Simulation summary

tetragonal BaSmPt in No. 129
functional: r²SCAN
volumetric mass density: 8.29 g/cm^3
density of states at the Fermi level: 0.97 per eV per atom

cubic La₂CrH₆ in No. 225
functional: r²SCAN
formation energy from the elements: -0.50 eV atom⁻¹

monoclinic Sb₂SeS₂ in No. 4
functional: r2SCAN+rVV10
volumetric mass density: 4.49 g/cm^3
E_hull (compound itself excluded from the hull): 52 meV per atom
crystal binding energy relative to isolated atoms: 3.15 eV atom⁻¹

cubic distrontium germanide in No. 225
functional: r2SCAN+rVV10
formation energy from the elements: -0.64 eV atom⁻¹

monoclinic tungsten(IV) chloride in No. 14
functional: r2SCAN+rVV10
highest magnetic moment on any atom: 1.05 μB
saturation magnetisation μ_0M_s: 0.00 T
energy gain of the FM state over the most stable alternative spin configuration: -3 meV per magnetic atom

In2ZrF6 in P42/m
functional: PBE
theoretical smallest direct band-gap energy E_g,dir: 3.04 eV

rhombohedral LiBe(CO₃)F in No. 146
functional: HSE06
formation energy from the elements: -2.32 eV atom⁻¹

Rb2Zr2SnS6 in P-31m, no spin
functional: r²SCAN
formation energy from the elements: -1.53 eV atom⁻¹

monoclinic magnesium tetraphosphide in No. 14
functional: r²SCAN
volume per atom: 19.7 Å^3/atom
measured: volume 19.46 Å³/atom (diffraction)

cubic IrSeI in No. 216
functional: r²SCAN
formation energy from the elements: -0.28 eV atom⁻¹

orthorhombic BaAu₂P₄ in No. 70
functional: PBE
volumetric mass density: 6.56 g/cm^3
E_hull (compound itself excluded from the hull): -39 meV per atom
crystal binding energy relative to isolated atoms: 3.64 eV atom⁻¹

tetragonal CdFeS₂ in No. 122
functional: r2SCAN+rVV10
formation energy from the elements: -0.60 eV atom⁻¹

Mg2Mo3O8 in P63mc
functional: r2SCAN+U
volume per atom: 11.0 Å^3/atom
measured: volume 10.93 Å³/atom (293 K, diffraction)

orthorhombic EuB₂O₃F₂ in No. 30
functional: r2SCAN+U, with Eu²⁺ and U = 5 eV
r2SCAN+U bandgap with 4f electrons treated as valence: 5.16 eV

hexagonal manganous oxide in No. 194
functional: r2SCAN+U
formation energy from the elements: -1.95 eV atom⁻¹
measured: MnO (Fm-3m): formation enthalpy -90.8 kcal/mol, or -1.97 eV/atom (298 K)

tetragonal Rb₄Li₂Gd₃H₁₁ in No. 107
functional: PBE
volume per atom: 20.3 Å^3/atom

tetragonal Cs₃MnCl₅ in No. 140
functional: r2SCAN+U+rVV10
formation energy from the elements: -2.10 eV atom⁻¹

rhombohedral Ra₂LaBiO₆ in No. 148
functional: HSE06
theoretical energy band gap: 3.58 eV

W3O8Cl2 in P6mm
functional: r²SCAN
magnetic moment per atom: 0.00 μ_B/atom

triclinic La(OH)₃·H₂O in No. 1
functional: r2SCAN+D4
formation energy from the elements: -1.74 eV atom⁻¹

monoclinic ZrSeS in No. 11
functional: r2SCAN+rVV10
formation energy from the elements: -1.68 eV atom⁻¹

K2ScCrF6 in Fm-3m
functional: r2SCAN+U
formation energy from the elements: -3.18 eV atom⁻¹

Ac2BiSb in R-3m
functional: r2SCAN+rVV10
volume per atom: 39.6 Å^3/atom

hexagonal Li₃Si in No. 194
functional: r²SCAN
volume per atom: 16.8 Å^3/atom

trigonal silver monobromide in No. 164
functional: HSE06
formation energy from the elements: -0.46 eV atom⁻¹
measured: AgBr (Fm-3m): formation enthalpy -23.9 kcal/mol (298 K)

cubic Ba₂NiPoO₆ in No. 225, double counting: following, kelvin: 600
functional: PBEsol+DMFT at 600 K
relative DMFT spectral weight of the magnetic ions at the poorer gap edge (taken as 0 for no gap or a gap set by a wide band): 11 %

rhombohedral Cs₂Fe₂AuO₃ in No. 155
functional: r²SCAN
magnetic moment per atom: 0.00 μ_B/atom

hexagonal CaCuAs in No. 194
functional: r²SCAN
volumetric mass density: 4.98 g/cm^3
E_hull (compound itself excluded from the hull): -87 meV per atom
crystal binding energy relative to isolated atoms: 3.90 eV atom⁻¹

monoclinic Cu₂IO₆ in No. 12
functional: r²SCAN
volume per atom: 12.1 Å^3/atom

NH4I7 in R3m, no spin
functional: r²SCAN
formation energy from the elements: -0.23 eV atom⁻¹

hexagonal Rh₂Be₁₇ in No. 187
functional: PBE
volume per atom: 8.6 Å^3/atom

YMg2F7 in P-31m
functional: a learned potential
energy of the lowest competing structure from a structure search relative to this crystal (both relaxed with an MLIP only): -119 meV per atom